At the r²SCAN level, LuScIn4S8 (C2/m) shows a lowest zone-center optical phonon frequency (negative if imaginary) of 50.11 cm-1.
According to optB88-vdW, Hg6In3Nb2Ta (Cmmm, No. 65) has an average DOS within approximately ±0.4 eV of the Fermi level of 0.557 states/eV per atom.
At the HSE level, Bi4O7 (P-1) (+1% biaxial strain in the (001) plane) shows a calculated band gap of 2.20 eV. When unstrained Bi4O7 (P-1) is measured, the band gap is 1.89 eV (optical gap quoted from earlier work).
At the GLLB-SC level, AlInSb2 (Pmm2, No. 25) shows a calculated band gap of 1.03 eV.
At the SCAN+rVV10 level, Ba4Br3H4I (I4mm, No. 107) shows a heat of formation of -1.71 eV atom⁻¹.
At the r²SCAN level, Rh9Sb2Ti (P-3m1, No. 164) shows an average volume per atom of 14.7 Å³ per atom.
According to MACE-MPA-0 (machine-learned potential), RuTi2Zr2 (R-3m, No. 166) has a heat of formation of -0.28 eV atom⁻¹.
According to evGW0@r2SCAN, InN4Sc2Y (C2/m, No. 12) has a calculated Eg^dir of 2.192 eV.